Computed values

When HgPbSSe (P3m1) is calculated with HSEsol, the calculated smallest direct gap is 1.271 eV.
When Au4W (I4/m) (under uniaxial strain of +2% in the [100] direction) is calculated with EAM (force field), the volume is 17.4 Å³/atom.
When BeSe2 (Pnnm) (at 4 GPa) is calculated with GFN1-xTB (tight binding), the volume is 16.4 Å³/atom.
We ran MACE-MPA-0 (machine-learned potential) on Al2Ga2NP3 (P3m1) (under uniaxial strain of +1.5% in the [0001] direction) and found that its energy relative to the unstrained cell is 2.094 meV/atom and its uniaxial stress, positive in tension is 2.449 GPa.
We ran HSEsol on W4MoNbCN5 (Pm) and found that its density of states within about 0.4 eV of the Fermi level is 0.334 states/eV per atom.
We ran PET-MAD-S 1.6 (machine-learned potential) on Ag2GeS2Te (Imm2) and found that its bulk modulus is 49 GPa.
We ran BEEF-vdW on CoNbNO (P4/nmm) and found that its density of states within about 0.2 eV of the Fermi level is 0.453 states/eV per atom.
We ran mBEEF on GaCo4Fe3 (P4/mmm) (remark: doubtful: it includes the strain energy of another functional's geometry) and found that its formation energy is -0.31 eV/atom.
When IrCs4S4 (C2/m) is calculated with revPBE0 (remark: not the ground state), the largest spin moment on one atom is 1.496 μB.
In experiments on unstrained Pt3Mn (Pm-3m), the volume is 14.83 Å³/atom (diffraction). We ran SevenNet-0 (machine-learned potential) on Pt3Mn (P4/mmm) (biaxially strained by +0.8% in the (001) plane) and found that its volume is 14.1 Å³/atom.
We ran PBEsol+D3(BJ) on β-Ge3N4 (P63/m) (+1.2% shear strain between [1-100] and [11-20]) and found that its electron effective mass is 0.27 m_e.
Measurements on CuAlS2 (I-42d) find a volume of 18.38 Å³/atom (diffraction). We ran PBEsol+U on CuAlS2 (R-3m) and found that its volume is 18.3 Å³/atom.